DFT results

## natrite (Na2CO3), -0.75% biaxial strain in the (001) plane
DFT-r2SCAN results
remark: without LO-TO splitting
highest optical phonon frequency at Γ: 1463 cm-1
measured: Na2CO3 (C2/m): highest zone-centre phonon 1425 cm⁻¹ (film, 80 K, infrared absorption)

## tetragonal Fe2BaAs2, +3% uniaxial strain along [110]
DFT-PBE results
remark: doubtful
lattice parameter along the a axis: 4.023 Å
length of lattice vector c: 12.37 Å
D_calc: 6.621 g/cm3
average nearest-neighbor distance: 2.542 Å
d_min(As–first shell): 2.329 Å
maximum distance from As to its first-shell neighbors: 2.329 Å
measured: unstrained Fe2BaAs2 (tetragonal, I4/mmm): a = 3.96, c = 12.99 Å (298 K)

## V6PtSi [Pm-3]
PW91 results
remark: doubtful: it includes the strain energy of another functional's geometry
E_form: -0.44 eV atom⁻¹

## Mo2Nb2S5Se3 [P3m1, no. 156], +2.4% biaxial strain in the (0001) plane
PBE+D3(BJ) results
remark: doubtful
DOS within ~0.4 eV of E_F: 0.386 states/eV per atom

## Zn3YC2 [P6/mmm, no. 191]
WC results
E_form: 0.53 eV atom⁻¹

## Ir4TaScLi2 [R-3m, no. 166]
PW91 results
DOS within ~0.2 eV of E_F: 0.443 states/eV per atom

## Zr3HfC2N2 [Cm, no. 8], -1.5% biaxial strain in the (001) plane
DFT (LDA) results
maximum distance from C to its first-shell neighbors: 2.297 Å
lattice strain Δd/d_0 of the (001) planes: 0.820 %

## TaCu3As2I2 [Cc, no. 9]
PET-OMat-S (machine-learned potential) results
transverse wave speed c_T in a polycrystalline solid: 1.596 km/s
elastic Debye temperature θ_D: 179.0 K

## CuMgCaS3 [P-6, no. 174]
PET-MAD-S 1.6 (machine-learned potential) results
volume: 20.7 Å³/atom

## ZnMgSe2 [P3m1, no. 156], +2.4% biaxial strain in the (0001) plane, other dimensions held
DFT-HSE06 results
theoretical E_g: 2.39 eV

## β-Sn3N4
MACE-MPA-0 (machine-learned potential) results
bulk modulus B_0: 128 GPa
measured: Sn3N4 (Fd-3m): bulk modulus 158 GPa (powder, high-pressure X-ray diffraction in argon)

## BiAlCa2O6 [Fm-3m, no. 225], at 6 GPa
DFT-PBE results
theoretical smallest valence-to-conduction band gap at the same k-point: 1.059 eV

## Ni2PAs [P-6m2, no. 187]
PET-OMAD-S (machine-learned potential) results
remark: without LO-TO splitting
highest optical phonon frequency at Γ: 324 cm-1

## V2Ti2GeSi [P4mm, no. 99]
DFT-r2SCAN results
volume: 14.7 Å³/atom

## rock-salt GeSe [Fm-3m]
DFT-r2SCAN results
D_calc: 5.683 g/cm3
average nearest-neighbor distance: 2.808 Å
lattice parameter along the a axis: 5.617 Å
mean bond length between the Se site and its 6 nearest neighbours: 2.808 Å
measured: a = 5.73 Å (high-temperature cubic B1); GeSe (orthorhombic, Pnma): density 5.6 g/cm³ (298 K)

## ZnNa2SiO4 [Pc, no. 7], -2.4% biaxial strain in the (001) plane
DFT-r2SCAN results
remark: doubtful
hole effective mass (harmonic mean over directions): 2.761 m0

## AlIn2P3 [P3m1, no. 156]
GLLB-SC results
theoretical smallest valence-to-conduction band gap at the same k-point: 2.100 eV

## B2 YRh [Pm-3m]
MACE-MPA-0 (machine-learned potential) results
volume: 20.3 Å³/atom
measured: volume 19.77 Å³/atom (diffraction)

## NbPb2ScO6 [Pmm2, no. 25]
DFT-PBE results
remark: without LO-TO splitting
highest optical phonon frequency at Γ: 747 cm-1

## Al3Ga2ScN6 [C2/m, no. 12]
DFT-PBEsol results
hole effective mass (harmonic mean over directions): 0.614 m0
G_Hill: 166.8 GPa
polycrystalline Young's modulus (Hill): 406.0 GPa
Poisson's ratio ν_H in the Hill approximation: 0.217
longitudinal acoustic velocity (polycrystalline average): 9.363 km/s

## GaTe, atomically thin sheet, +2% biaxial strain in its plane
r2SCAN+rVV10 results
ionization energy: 5.47 eV

## InCu2ScO4 [P-3m1, no. 164]
DFT-PBE results
frequency of the lowest Γ-point optical mode (negative values denote imaginary frequencies): 45.04 cm-1

## CsRbPb2Br6 [P4/mmm]
PET-OMat-S+D3(BJ) (machine-learned potential) results
E_form: -1.51 eV atom⁻¹

## AlGa7N2P6 [R3m, no. 160]
DFT-PBE results
lattice parameter along the a axis: 3.728 Å
length of lattice vector c: 73.34 Å
D_calc: 4.114 g/cm3
average nearest-neighbor distance: 2.223 Å